Simulation summary

LaAg2SbO2Se2 in P4mm, tetragonal
functional: LAK
calculated smallest valence-to-conduction band gap at the same k-point: 0.645 eV

FeB in P-6m2, hexagonal
functional: DFT-r2SCAN
V/N: 8.0 A^3/atom
observed: FeB (Pnma): volume 8.23 Å³/atom (300 K, diffraction)

Cs2SnCl6 in I4/mmm, tetragonal, initial symmetry P21/c
functional: vdW-DF-cx
ΔE (vs. Fm-3m phase): 0.00 meV per atom

HgScAlSe2Te2 in C2, monoclinic
functional: DFT-HSE06
calculated bandgap: 1.57 eV

O1-NiO2 in P-3m1, -1.6% uniaxial strain along [1-100]
functional: DFT (LDA)
remark: doubtful: it relaxed to a cell whose proportions differ from the given one's by over 8%
V/N: 9.2 A^3/atom

Ti2ZnN in P63/mmc, hexagonal, +1% biaxial strain parallel to (0001)
functional: CHGNet 0.3.0 (machine-learned potential)
V/N: 13.3 A^3/atom

Ge2TeS3 in C2, monoclinic, +1% strain along [010], no Poisson relaxation
functional: TASK
effective mass of electrons: 1.17 m_0

NbMnPd6 in P4/mmm, tetragonal
functional: DFT-HSE06
magnetic moment per atom: 0.61 μB per atom

Pt3Ag2Cu2 in C2/m, monoclinic, lattice fixed to that of Co3Ag2Cu2
functional: DFT-PBEsol
calculated bandgap: 0.00 eV

Y2NiAl4Si2 in I4/mmm
functional: rMS-RPBEl
N(E) within ~0.2 eV of E_F: 0.365 states/eV per atom

FeRhPt4 in Amm2, orthorhombic, lattice fixed to that of FeRhNi4
functional: DFT-PBEsol
N(E) within ~0.2 eV of E_F: 1.048 states/eV per atom
spin polarisation near the Fermi level: 23.46 %
highest spin moment of any atom: 2.425 μB

TiTaPt2AlCu3 in Pmm2, orthorhombic, -2% biaxial strain parallel to (001)
functional: MACE-MPA-0 (machine-learned potential)
V/N: 14.4 A^3/atom

ScICl in P-1, triclinic
functional: rev-vdW-DF2
mass per unit volume: 4.210 g/cm3
average nearest-neighbour interatomic distance: 2.697 Å
a-axis lattice constant: 7.309 Å
b: 7.439 Å
unit-cell edge length c: 7.439 Å

OsO2F4 in P61, hexagonal
functional: rVV10
calculated smallest valence-to-conduction band gap at the same k-point: 1.956 eV

Pb2HfZrO6 in P4/mmm, on the lattice of Pb2HfTiO6
functional: DD-r²SCANH
calculated smallest valence-to-conduction band gap at the same k-point: 3.770 eV

AgSn2Se3 in Immm, orthorhombic, +1% biaxial strain parallel to (001)
functional: DFT-PBEsol
N(E) within ~0.2 eV of E_F: 0.351 states/eV per atom
strain energy per atom: 1.324 meV per atom
average in-plane stress (tensile positive): 0.964 GPa